First-principles data

r2SCAN+rVV10 run on C12H12CdCl2N2O2 (P-1) finished: cell volume per atom = 9.6 Å3/atom [measured: volume 10.04 Å³/atom (297 K, diffraction)]
r2SCAN run on skutterudite UPt₄Ge₁₂ finished: Pt–Ge nearest-neighbor distance = 2.49 Å, U–Ge nearest-neighbor distance = 3.31 Å